First-principles data

r²SCAN gives Pb2MgGeSe3S (Pmm2) a volume of 25.1 A^3/atom.
r2SCAN+rVV10 gives Bi$_{2}$Ni$_{3}$Te$_{2}$ (C2/m) a volume of 20.5 A^3/atom.
PBEsol gives Co$_{2}$Ni$_{6}$Pd (C2/m) a volume of 10.9 A^3/atom.
EAM (force field) predicts that L12 Co$_{3}$Ti (Pm$\bar{3}$m) has a volume of 12.6 A^3/atom. In the lab, it shows a volume of 11.80 Å³/atom (diffraction).
PET-OMat-S+D3(BJ) (machine-learned potential) gives Mg2Ge2SbAs3 (C2) a volume of 26.1 A^3/atom.
SevenNet-l3i5 (machine-learned potential) gives GeIr$_{7}$NiSn$_{3}$ (Cm) a volume of 15.9 A^3/atom.
PET-MAD-S 1.6 (machine-learned potential) predicts that rock-salt GaP (Fm-3m) has a volume of 16.7 A^3/atom. Experimentally, GaP (F-43m) has a volume of 20.24 Å³/atom (diffraction).
r²SCAN predicts that Cu$_{4}$Pt$_{3}$Sn (P$\bar{1}$) has a volume of 14.1 A^3/atom.